crystal & space group & system & method & remark & longitudinal speed of sound in a polycrystal [km/s] & transverse speed of sound in a polycrystal [km/s] & elastic Debye temperature [K] & measured \\
\hline
Ir2Hg2O7 & Fd-3m & - & MACE-MPA-0 (machine-learned potential) & - & 4.823 & 2.491 & 356.0 & - \\
CaMgGe & F-43m & - & SevenNet-l3i5 (machine-learned potential) & - & 5.382 & 3.050 & 340.0 & - \\
nickel & - & - & EAM (force field) & - & 5.739 & 3.089 & 463.1 & longitudinal speed of sound = 5.6 km/s (approximate), transverse speed of sound = 3 km/s (polycrystal, 295 K), Debye temperature = 450 K (face-centered cubic, calorimetric, low-temperature specific heat) \\
La$_{4}$SbAs$_{3}$ & Pm-3m & - & AM05 & doubtful & 3.966 & 2.084 & 223.1 & - \\
zinc-blende titanium monocarbide & - & - & GFN1-xTB (tight binding) & - & 7.584 & 3.159 & 465.2 & TiC (Fm-3m): longitudinal speed of sound = 10.09 km/s (ceramic, 96% dense, pulse-echo ultrasonic), transverse speed of sound = 6.1 km/s (ceramic, 96% dense, pulse-echo ultrasonic), Debye temperature = 923 K \\
gallium bismuthide & F-43m & using the GaSb cell parameters & PBEsol & - & 3.449 & 1.646 & 180.4 & - \\
LaYAl$_{2}$O$_{6}$ & Fm-3m & - & SevenNet-l3i5 (machine-learned potential) & - & 7.824 & 4.516 & 677.4 & - \\
cubic strontium zirconium oxide & Pm-3m & - & PET-MAD-S 1.6+D3(BJ) (machine-learned potential) & - & 7.361 & 4.235 & 579.5 & - \\
YHg & Pm-3m & using the CaHg cell parameters & MACE-MPA-0 (machine-learned potential) & - & 2.877 & 1.497 & 165.2 & - \\
Al$_{3}$PAs$_{2}$ & Imm2 & - & PBEsol & - & 6.341 & 3.553 & 420.1 & - \\
A15 trimolybdenum silicide & - & - & SevenNet-l3i5 (machine-learned potential) & - & 6.445 & 2.926 & 399.1 & Debye temperature = 560 K (polycrystal, calorimetric, low-temperature specific heat) \\
Ag & Fm-3m & - & EAM (force field) & - & 3.707 & 1.688 & 219.9 & longitudinal speed of sound = 3.6 km/s (isotropic), transverse speed of sound = 1610 m/s, or 1.61 km/s (298 K), Debye temperature = 220 K (approximate value) \\
ScTaFe2 & Fm-3m & - & PBEsol & - & 5.607 & 2.981 & 412.7 & - \\
Pb$_{4}$Sn$_{3}$Ge & P-43m & - & MACE-MPA-0 (machine-learned potential) & - & 2.367 & 1.073 & 107.8 & - \\
VZrC$_{2}$ & P4/mmm & using the HfZrC$_{2}$ cell parameters & PBE & - & 7.188 & 4.598 & 643.0 & - \\
RhCoAl2 & P4/mmm & - & PBE & - & 6.797 & 3.883 & 552.2 & - \\
MoO3 & Pm-3m & - & PBEsol & - & 9.293 & 5.149 & 715.2 & MoO3 (Pnma): Debye temperature = 340 K (calorimetric, specific heat) \\
γ′-TiNi$_{3}$ & - & - & SevenNet-0 (machine-learned potential) & - & 5.956 & 2.734 & 403.6 & - \\
Mo$_{2}$MnSi & Fm-3m & - & MACE-MPA-0 (machine-learned potential) & not the ground state & 5.663 & 2.262 & 321.2 & - \\
cubic magnesium germanide & - & - & LDA & - & 6.074 & 3.825 & 456.6 & Debye temperature = 492 K (single crystal, from elastic constants) \\
FeSi-type PtAl & - & - & MEAM (force field) & - & 5.006 & 2.412 & 331.1 & - \\
ZrVN2 & P4/mmm & - & PBEsol & - & 8.245 & 4.788 & 725.4 & - \\
SnSiO$_{4}$ & F-43m & - & MACE-MPA-0 (machine-learned potential) & - & 7.276 & 3.161 & 374.1 & - \\
LaPbAlNbO6 & F-43m & - & MACE-MPA-0 (machine-learned potential) & - & 5.989 & 2.799 & 404.9 & - \\
In$_{2}$Cu & Fm-3m & - & PET-OMat-S (machine-learned potential) & - & 3.354 & 1.708 & 204.8 & - \\
PdAu$_{3}$ & Pm-3m & using the NiAu$_{3}$ cell parameters & PET-OMat-S (machine-learned potential) & - & 3.753 & 1.416 & 189.2 & - \\
TiSiO4 & F-43m & - & rigid-ion Morse (force field) & - & 8.934 & 4.216 & 520.2 & - \\
SnOS & P2$_{1}$3 & - & optB88-vdW & doubtful & 4.318 & 1.368 & 181.0 & - \\
scandium arsenide & Fm-3m & using the YAs cell parameters & SevenNet-0 (machine-learned potential) & - & 3.548 & 1.952 & 221.7 & - \\
RhAl & Pm-3m & on the lattice of RhIn & MACE-MPA-0 (machine-learned potential) & - & 3.752 & 2.159 & 277.8 & - \\
cubic CsCdCl3 & Pm-3m & - & SevenNet-0 (machine-learned potential) & - & 3.514 & 1.778 & 190.0 & - \\
elpasolite Cs₂NaBiF₆ & - & - & PET-OMat-S (machine-learned potential) & - & 3.199 & 1.767 & 214.8 & - \\